DFT results

| compound | symmetry | case | method | volume [Å³ per atom] | lab value |
|---|---|---|---|---|---|
| CsMg4PAs2 | P4/mmm | at 3 GPa | vdW-DF-cx | 24.1 | - |
| tetragonal ordered In$_{0.5}$Ga$_{0.5}$As$_{0.25}$Sb$_{0.75}$ | P-4m2 | - | MS1 | 30.5 | - |
| Au2GaAlO4 | P-6m2 | - | vdW-DF-cx | 11.6 | - |
| Li4NI | P4/nmm | - | HSE06+D3 | 20.7 | - |
| monoclinic BrI$_2$Sc | Cm | - | HSE06+D3 | 46.0 | - |
| cubic Co$_2$SnZn | Fm-3m | biaxial ε$_∥$ = +0.8%, (110) plane | r2SCAN meta-GGA | 13.3 | - |
| monoclinic Hg$_3$S$_3$SeTe$_2$Zn$_3$ | Cm | - | r2SCAN meta-GGA | 26.2 | - |
| rhombohedral Cu$_3$Mg$_2$S$_4$Te | R3m | - | MACE-MPA-0 (machine-learned potential) | 21.8 | - |
| monoclinic ordered Sn$_{0.75}$Ge$_{0.25}$Se | Pm | - | DFT-LDA | 24.7 | - |
| orthorhombic MoPtRuW | Pmmm | - | PET-MAD-S 1.6 (machine-learned potential) | 14.9 | - |
| CoIn2 | I4/mcm | - | GGA-PBEsol | 18.3 | CoIn2 (Fddd): volume 18.46 Å³/atom (diffraction) |
| orthorhombic BaMoO$_4$ (barium molybdate(VI)) | Cmcm | - | GGA-PBEsol | 18.6 | BaMoO4 (I41/a): volume 16.67 Å³/atom (298 K, diffraction) |
| tetragonal AlNi$_2$ | I4/mmm | - | MS-PBEl | 11.3 | - |
| K2ThCu2S4 | C2/m | - | r²SCAN+D3(BJ) | 22.6 | - |
| ZrNi4Ag | F-43m | +1.2% biaxial strain in the (001) plane | r²SCAN+SOC | 13.1 | - |
| tetragonal Br$_5$IK$_2$Zr | I4mm | - | HSE06 hybrid DFT | 37.8 | - |